With DFT-PBEsol, we obtain for the orthorhombic GaNiYb(001) surface (Pnma, #62) (11.0 Å thick) a work function of 2.87 eV.

Calculations on the (110) surface of Ta8Ag (I4/mmm) (13.6 Å film) with DFT-PBEsol yield a work function of 4.90 eV.

Calculations on the (110) surface of YbIr (Pm-3m) (11.6 Å film) with DFT-HSE06 yield a work function of 3.50 eV.

With DFT-r2SCAN, we obtain for a (110) surface slab of Ca2Pd3 (roughly 9 Å in thickness, outermost Ca sites occupied by Sr) a work function of 3.11 eV.

With DFT-r2SCAN, we obtain for the hexagonal CuGaU(11-20) surface (P63/mmc, #194) (6.9 Å thick) a work function of 3.89 eV.

Calculations on the monoclinic Hf2N3Y2(010) surface (C2/m, #12) (6.7 Å thick) with DFT-PBEsol yield a work function of 3.04 eV.

With DFT-r2SCAN, we obtain for Bi(Te) (site 2 of 3) in a sheet of ordered MoS0.5Te1.5 (site fraction 1/18) (remark: doubtful) a work function of 5.27 eV.

Calculations on the tetragonal AgCa3Pd2(110) surface (P4/mmm, #123) (10.0 Å thick) with DFT-PBEsol (remark: doubtful) yield a work function of 2.94 eV.

Calculations on the (110) surface of Nb2VMo (F-43m) (8.9 Å film) with DFT-r2SCAN yield a work function of 4.50 eV.

Calculations on the tetragonal CoPt(100) surface (P4/nmm, #129) (10.7 Å thick) with DFT-r2SCAN yield a work function of 4.86 eV.

With DFT-r2SCAN, we obtain for the orthorhombic CoSn4(110) surface (Ccce, #68) (10.9 Å thick) (remark: doubtful) a work function of 4.33 eV.

Calculations on the monoclinic Nb2Se(100) surface (C2/m, #12) (13.9 Å thick) with DFT-HSE06 yield a work function of 3.94 eV.

Calculations on the tetragonal Ge2Hf2Pd(100) surface (P4/mbm, #127) (6.5 Å thick) with DFT (LDA) yield a work function of 3.98 eV.

With WC, we obtain for the orthorhombic BaInSb(100) surface (Pnma, #62) (8.2 Å thick) a work function of 3.39 eV.

With vdW-DF3-opt2, we obtain for the hexagonal MgYZn(10-10) surface (P-62m, #189) (19.3 Å thick) a work function of 3.36 eV.

Calculations on a (110) surface slab of Nb4RhTa3 (roughly 9 Å in thickness, outermost Nb sites occupied by Mo) with DFT-HSE06 yield a work function of 4.65 eV.

With DFT (LDA), we obtain for the (101) surface of Ca4Mg (I4/m) (11.1 Å film) a work function of 2.81 eV.

Calculations on a (001) surface slab of BaRuY3 (slab thickness of about 13 Å, indexed in the ordered cell, Ba atoms nearest the surface replaced with Ca) with DFT-PBEsol yield a work function of 3.04 eV.

With DFT-r2SCAN, we obtain for the (100) surface of Rh2CoSb (I4/mmm) (7.9 Å film) a work function of 4.52 eV.

When Ti (P63/mmc) is measured, the work function is 4.33 eV. With r2SCAN+rVV10, we obtain for the (10-11) surface of Ti (P6/mmm) (20.5 Å film) a work function of 4.11 eV.

Calculations on a (110) surface slab of Al5CuRu4 (approx. thickness: 9 Å, orientation: {310} (parent cubic basis), substitution: Pt for outermost Ru) with DFT-r2SCAN yield a work function of 4.47 eV.

With DFT-HSE06, we obtain for the monoclinic Fe5Ga(110) surface (C2/m, #12) (10.4 Å thick) a work function of 3.61 eV.

Calculations on a (0001) film of Mg2CuAl (about 13 Å thick (on the ordered crystal's own axes), with Zn for the outermost Mg) with HISS yield a work function of 3.95 eV.

With HISS+SOC, we obtain for the tetragonal PtRuTa2(100) surface (I4/mmm, #139) (4.0 Å thick) a work function of 4.26 eV.